At the r²SCAN level, Sr2PtAs2 in C2/m, monoclinic shows a cell volume per atom of 26 A^3/atom.
At the r²SCAN level, K2CdO2 in Pbcn, orthorhombic shows a formation energy of a surface O vacancy of 3.20 eV.
At the r2SCAN+U ΔSCF, scaled to measurement level, NaBa3SbO6 in R-3c, rhombohedral shows an estimated lowest 4f→5d absorption energy of Ce³⁺ of 3.17 eV.
According to r2SCAN+rVV10, KNa3Ga4Te6 in C2/m, monoclinic has a modulus of rigidity of 15 GPa and a Young's modulus E of 37 GPa.
According to HSE06 (on a learned potential's structures, which DFT didn't relax again where its forces were small, with any size correction from that potential's own relaxations, and in HSE06's lattice), Ni2GeO4 (nickel germanate) in Fd-3m, cubic (ion: Li, by: interstitial, directions: 1) has a HSE06 migration barrier of interstitial Li along the lowest-energy path of 0.28 eV.
At the r2SCAN, against HSE06's band edges level, P at an interstitial site in Mg3BN3 (magnesium boron nitride) in P63/mmc, hexagonal shows a donor ionization energy ΔED from the conduction band edge of 0.73 eV, an acceptor ionization energy ΔEA from the valence band edge of 1.81 eV and a depth ΔE of the deepest defect level from the closer of Ec and Ev of 0.73 eV.
Measurements on LaTaO4 (Cmc21) find a volume of 13.63 Å³/atom (diffraction). At the HSE06 level, LaTaO4 (lanthanum tantalate) in P4/nbm, tetragonal shows a cell volume per atom of 14 A^3/atom.
According to the study of doping limits (r2SCAN+rVV10, against HSE06's band edges), Ag2CuSbSe4 in I-4, tetragonal has an n-type doping limit below the conduction band minimum of -0.08 eV and a p-type pinning level E_pin − E_VBM of -0.45 eV.